DFT results

crystal & symmetry & case & observed & method & result \\
\hline
Ba2 Cu1 O6 Te1 & No. 139 & - & Ba2 Cu1 O6 Te1 (I4/m): volume = 13.50 Å³/atom (diffraction) & hybrid DFT (HSE06) & V/N 13.6 Å^3/atom \\
rutile ZnF2 & P42/mnm & - & shear modulus = 39.4 GPa & DFT (r2SCAN) & shear modulus 37.6 GPa; Young's modulus (Y) 102 GPa \\
Cu1 Ni3 O6 & No. 65 & u: 8.5, double counting: following, bands: pbesol, kelvin: 600 & - & PBEsol+DMFT at 600 K with U = 8.5 eV & magnetic-ion contribution to the states at the poorer edge of the DMFT gap (0 if there is no gap or a wide band sets it) 0.00 % \\
ilmenite-type NiMnO3 & - & - & - & derived from the RPA on the spins' coupling (on r2SCAN+U's orbitals) & unsigned energy separation between parallel spin alignment and the most energetically favourable other spin arrangement (RPA) 95 meV per magnetic atom \\
Fe2AlB2 MAB phase & - & - & - & DFT (r2SCAN) & formation energy from the elements -0.31 eV per atom \\
Ac1 Al1 O3 & No. 221 & - & - & G0W0@r2SCAN (with r2SCAN's spin-orbit coupling added) & smallest vertical gap minus band gap by single-shot GW including spin-orbit effects 0.00 eV \\
Ca1 Gd1 Hg2 & No. 225 & - & - & r2SCAN+rVV10 & largest local moment 7.22 μB; volume magnetization μ_0M 0.00 T; abs((N_↑ − N_↓)/(N_↑ + N_↓)) at E_F 0.00 %; ferromagnetic stabilization energy relative to the lowest competing magnetic order -27 meV per magnetic atom \\
Al1 Ge1 S1 & No. 166 & - & - & DFT (r2SCAN) & density 3.20 g/cm3; formation energy with respect to competing phases 61 meV/atom; E_coh 4.14 eV per atom \\
Cr1 O4 Pt1 & No. 65 & - & - & hybrid DFT (HSE06) & calculated band gap 0.67 eV \\
Nb1 Ni1 & No. 63 & (010) face, treated as non-magnetic & - & DFT (r2SCAN) & γ_surf 2.16 J/m² \\
Al3 Dy1 & No. 166 & - & - & DFT (r2SCAN) & bulk modulus B_0 79 GPa \\
Co5 Ga1 Mn6 & No. 65 & (100) face & - & DFT (r2SCAN) & γ_surf 2.17 J/m² \\
CuMg2GaS4 & I-42m & - & - & hybrid DFT (HSE06) & calculated direct band gap 2.96 eV \\
ordered Ba0.2Sr0.8O & No. 166 & - & - & derived from diffusion Monte Carlo on cohesion (with LDA's fixed nodes) and from the RPA on formation and cohesion (on r2SCAN's orbitals) & RPA underestimation of the cohesive energy 0.13 eV per atom \\
As2 O7 Zn2 & No. 15 & - & - & G0W0@r2SCAN & minimum direct G0W0 band gap (r2SCAN starting point) 5.29 eV; energy difference between the lowest direct and fundamental quasiparticle gaps (G₀W₀, r²SCAN starting point) 0.14 eV \\
Ca3 La1 Ni2 & No. 12 & - & - & DFT (r2SCAN) & shear modulus 13 GPa; Young's modulus (Y) 34 GPa \\